A (10-11) film of Ni3S2 (about 8 Å thick, with Cr for the outermost Ni) was studied in r²SCAN (remark: doubtful), where its magnetization M equals 0.5 μB per atom. When Co0.5Mn0.5Fe2O4 (Fd-3m) is measured, the saturation moment per atom is 0.53 μB (nanostructure, 4.2 K, VSM to 12 T). Within r²SCAN, Fe4CoMnO8 [F-43m] is found to have a magnetization M of 1.4 μB per atom.